DFT results

trigonal InGaSb2 (P3m1, #156), under uniaxial strain of -1.5% in the [0001] direction / HSE06 hybrid DFT (remark: doubtful: the k-points may have missed a band edge, or a crossing of bands) / calculated minimum vertical band gap: 0.188 eV [measured: unstrained Ga0.5In0.5Sb (alloy, F-43m): band gap 0.34 eV]
orthorhombic WMo3S8 (Pmm2, #25), +5.4% [100]/[010] shear strain / HSE06 hybrid DFT / calculated minimum vertical band gap: 2.056 eV
Mg2OsH6 (Fm-3m), -1.5% biaxial strain in the (111) plane / HSE06@PBE / calculated minimum vertical band gap: 4.647 eV
rhombohedral sodium metaniobate (NaNbO3) (R3c, #161), +1.5% [0001] uniaxial strain, lateral dimensions fixed / DFT (PBE) / calculated minimum vertical band gap: 2.927 eV [measured: unstrained NaNbO3 (Pbcm): smallest direct gap 4.45 eV (295 K, spectroscopic ellipsometry)]